Simulation summary

- MgIr2CoC (P4/mmm): LDA magnetic moment 0.0 μ_B/atom
- PbSnSeTe (P4mm), +3% uniaxial strain along [001]: PBEsol stress along the uniaxial loading direction (positive for tension) 1.658 GPa
- In3Al3P2As4 (P3m1): r²SCAN conduction-band effective mass 0.09 m_e
- CsI3 (R-3m): PBEsol theoretical bandgap energy 1.8 eV; vs experiment: CsI3 (Pnma): band gap = 1.79 eV (single crystal)